[DFT-HSE06] orthorhombic MgSc2O4 (Cmce): volume per atom = 11.5 Å3/atom
[MACE-MPA-0 (machine-learned potential)] monoclinic CaMg5ZnCu (C2/c): Hill shear modulus = 15.15 GPa, Hill-averaged Young's modulus = 39.79 GPa, highest phonon frequency at q = 0 for the cell used in the calculation = 258.7 1/cm, ΔE vs. Imm2 order = 1.200 meV atom⁻¹, VRH Poisson's ratio = 0.313, longitudinal sound velocity vl (polycrystalline) = 4.568 km s⁻¹
[PET-OMat-S (machine-learned potential)] rhombohedral Co3AsO8 (R-3m) (remark: without LO-TO splitting): highest phonon wavenumber at q = 0 (without LO–TO splitting) = 647 1/cm
[LAK] W2Se3Te (P3m1) (remark: doubtful: it includes the strain energy of another functional's geometry): formation energy per atom = -0.34 eV atom⁻¹
[DFT-PBEsol] Ac2HfN2Te2 (I4/mmm) (remark: doubtful): ε∞ (isotropic average) = 11.58, long-wavelength refractive index n∞ averaged over polarisation directions = 3.404
[DFT-r2SCAN] orthorhombic TaGa2O4 (Imma), at the lattice parameters of VGa2O4: density of electronic states g(E) within roughly 0.4 eV on either side of the Fermi level = 0.435 states/eV per atom
[DFT-r2SCAN] B2 CoFe: volume per atom = 11.4 Å3/atom; vs experiment: volume = 11.66 Å³/atom (diffraction)
[DFT-r2SCAN] tetragonal ordered PbSe0.5S0.5 (P-4m2): volume per atom = 38.0 Å3/atom
[DFT-PBEsol] Li2Nb2Se3S (P3m1): volume per atom = 17.1 Å3/atom
[DFT-HSE06] epsilon-CoSi, -1% strain applied along the [111] axis: strain energy = 1.192 meV atom⁻¹, applied uniaxial stress (σ > 0 for tension) = -3.091 GPa
[PET-OMat-S (machine-learned potential)] monoclinic Hf3CN2 (C2/m), C2/m configuration, 44% heteroatomic pairs: formation energy per atom = -1.59 eV atom⁻¹
[DFT-HSE06] Sr2GeS3 (C2/c): average of the 6 shortest interatomic distances from the Ge site = 2.910 angstrom
[r²SCAN+D3(BJ)] monoclinic C5H8F4N2O (C2/c), +1.5% isotropic strain within the (001) plane: unit-cell edge length a = 10.28 angstrom, b = 10.68 angstrom, c-axis lattice parameter = 6.700 angstrom, mass per unit volume = 1.771 g/cm³, average distance from each atom to its closest neighbor = 1.228 angstrom, shortest N–X distance (X in the first shell) = 1.409 angstrom; vs experiment: C5H8F4N2O (C2/c): a = 10.33, b = 10.607, c = 6.864 Å (93 K, on the paper's own axes)
[DFT-PBEsol] PbVF6 (R-3) (remark: doubtful): formation energy per atom = -2.72 eV atom⁻¹
[DFT-r2SCAN] tetragonal Ca2Ni4AgSn3 (P-4m2): volume per atom = 19.3 Å3/atom
[mBJ] monoclinic MgZn2InGaO6 (Pm): hole effective mass (harmonic mean over directions) = 1.439 m_e